DFT results

PBE0@PBE gives the (111) surface of Mg3P2 in Pn-3m (3.5 Å film) an ionization energy of 5.13 eV. r2SCAN meta-GGA gives a Fe dopant on a Co site (next to 6 Si and 2 Zr) in orthorhombic Zr3Co2Ni2Si5 in Pmm2, #25 (substitution level 1/4) (remark: doubtful: the average over energy may be far from the value at the Fermi level itself, and can even change the other way) a density of electronic states g(E) within roughly 0.4 eV on either side of the Fermi level of 0.342 states/eV per atom. WC predicts that the (001) surface of Pt2Mo-type VNi2 in Immm (11.3 Å film) (remark: doubtful: it includes the strain energy of another functional's geometry) has a surface formation energy of 3.05 J m⁻². PET-OMat-S (machine-learned potential) gives trigonal GaAl2AsSb2 in P3m1, #156 an elastic constant C44 of 27.61 GPa, a νH of 0.252, an empirical Vickers hardness estimate of 4.660 GPa, a speed of sound (longitudinal, polycrystalline) of 4.601 km s⁻¹, a vt (polycrystal) of 2.650 km s⁻¹ and a θD from elastic constants of 289.1 K. PBE+rVV10L predicts that a (100)-oriented film of CoFe (~8 Å thick, outermost Fe replaced by Pt) has a work function Φ of 4.98 eV. PBEsol+D3(BJ) gives the (100) face of orthorhombic KCuS2 in Cmcm, #63 (film 8.1 angstroms in thickness) (remark: doubtful: it includes the strain energy of another functional's geometry) a surface formation energy of 0.41 J m⁻². DFT (PBE) gives a neutral O-site vacancy in cubic K2TaNbO6 in Fm-3m, #225 (30-atom host supercell, chemical potentials taken from the elemental phases) a defect formation energy of 5.62 eV. rVV10 gives hexagonal boron nitride in P-6m2, #187 a heat of formation of -1.34 eV/atom. In the lab, BN (hexagonal, P63/mmc) shows a formation enthalpy of -60.7 kcal/mol (298 K, combustion calorimetry). PET-OMat-S (machine-learned potential) predicts that tetragonal calcium carbide in I4/mmm, #139 has an atomic volume of 16.1 Å^3/atom. In the lab, CaC2 (P-1) shows a volume of 16.32 Å³/atom (diffraction). DFT (PBEsol) gives the (111) face of germanium (9.9 Å film with H-terminated surfaces) a surface energy referenced to the bulk and molecular H2 of 0.311 J m⁻². DFT (PBE) gives the (010) face of monoclinic Zr2SiGe in P2_1/m, #11 (film 3.9 angstroms in thickness) a density of electronic states g(E) within roughly 0.2 eV on either side of the Fermi level of 0.691 states/eV per atom. SevenNet-0 (machine-learned potential) gives the (001) face of orthorhombic GaAl2As3 in Immm, #71 (film 16.8 angstroms in thickness) a surface formation energy of 0.40 J m⁻². DFT (PBEsol) gives the (10-10) surface of L11 NiCu in R-3m (5.0 Å film) a calculated VBM–CBM gap of 0.00 eV. SevenNet-0 (machine-learned potential) gives a neutral Ga self-interstitial in rhombohedral gallium phosphide in R-3m, #166 (28-atom simulation cell, Ga-rich chemical potentials) a defect formation energy of 1.32 eV. DFT (PBEsol) gives a vanadium dopant on a Mo site in trigonal TiMoCN in P3m1, #156 (substitution level 1/9) an energy of substitution of -0.74 eV. MACE-MPA-0 (machine-learned potential) gives monoclinic InAl5N6 in Cm, #8 a heat of formation of -1.17 eV/atom.